When LiSi2N3 [Cmc21, orthorhombic] is calculated with HSE06, the computed band gap is 6.51 eV. In experiments on it, the band gap is 6.4 eV (powder).
We ran HSE06 on BaGeS3 [P21/c, monoclinic] and found that its computed band gap is 3.53 eV.
We ran r²SCAN+rVV10 on ZnAg2SiS4 [I-4, tetragonal] and found that its computed band gap is 2.13 eV. In the lab, ZnAg2SiS4 (Pc) shows an optical gap of 3.28 eV.
When PrAsTe [Pnma, orthorhombic] is calculated with HSE06 (remark: 4f levels left out), the computed band gap is 0.44 eV.